First-principles data

Within DFT-r2SCAN, rhombohedral Au2Ra3 (R-3) is found to have a V/N of 42 Å³/atom.

AgHg2AsCl2 (I-42d) was studied in r2SCAN+D4, where its V/N equals 29 Å³/atom.

Within DFT-r2SCAN, tetragonal AcIn2La5 (I4/mmm) is found to have a V/N of 34 Å³/atom.

tetragonal H2Nb2Ru (I4/mmm) was studied in DFT-PBE, where its V/N equals 11 Å³/atom.

Hg(OH)F (R3m) was studied in r2SCAN+rVV10, where its V/N equals 13 Å³/atom. When Hg(OH)F (P212121) is measured, the volume is 12.59 Å³/atom (diffraction).

AuCu3-type In3Y (Pm-3m) was studied in DFT-r2SCAN, where its V/N equals 25 Å³/atom. As measured, In3Y (Pm-3m) has a volume of 24.33 Å³/atom (diffraction).

hexagonal Cs2Ga18Se19 (P-6) was studied in r2SCAN+rVV10, where its V/N equals 31 Å³/atom.

Within DFT-r2SCAN, monoclinic Li6NiSi3Zn2 (Cc) is found to have a V/N of 13 Å³/atom.

monoclinic Cl2In4Se (Cc) was studied in r2SCAN+rVV10, where its V/N equals 27 Å³/atom.

tetragonal HfSbTa (I4/mmm) was studied in DFT-r2SCAN, where its V/N equals 21 Å³/atom.

Within DFT-r2SCAN, NaSbF6 (R-3) is found to have a V/N of 15 Å³/atom. As measured, NaSbF6 (Fm-3m) has a volume of 17.13 Å³/atom (diffraction).

Within DFT-PBE, MS2-lithium monoboride (P6_3/mmc) is found to have a V/N of 11 Å³/atom.

rhombohedral LiLuO2 (R-3m) was studied in DFT-r2SCAN, where its V/N equals 12 Å³/atom.

Within DFT-r2SCAN, hexagonal AlCu5 (P-62m) is found to have a V/N of 12 Å³/atom.

hexagonal CuLi2Pd (P-6m2) was studied in DFT-r2SCAN, where its V/N equals 13 Å³/atom.

Within DFT-r2SCAN, cubic CdTl2Y (Fm-3m) is found to have a V/N of 26 Å³/atom.

Within DFT-r2SCAN, orthorhombic PReTc (Pnma) is found to have a V/N of 13 Å³/atom.

A15 IrV3 was studied in DFT-r2SCAN, where its V/N equals 13 Å³/atom. When it is measured, the volume is 13.70 Å³/atom (diffraction).

Within r2SCAN+rVV10, monoclinic Cs2OS2Si (C2/m) is found to have a V/N of 30 Å³/atom.

Within DFT-r2SCAN, tetragonal BaCu2Si2 (I4/mmm) is found to have a V/N of 19 Å³/atom.

Ba3O2(CN2) (P-3m1) was studied in HSE06+D3, where its V/N equals 20 Å³/atom.

rhombohedral GaNaTe2 (R3m) was studied in DFT-r2SCAN, where its V/N equals 32 Å³/atom.

Within DFT-r2SCAN, Cu2Be (P-3m1) is found to have a V/N of 10 Å³/atom.

trigonal Bi2PbTe2 (P-3m1) was studied in DFT-PBEsol, where its V/N equals 34 Å³/atom.